Simulation summary

[the RPA on the bulk modulus (on r²SCAN's orbitals)] Ca3V2O8 (C2/c): bulk modulus in the random-phase approximation = 109 GPa; vs measured: Ca3V2O8 (trigonal whitlockite-related, R3c): bulk modulus 69 GPa (296 K, high-pressure synchrotron powder XRD)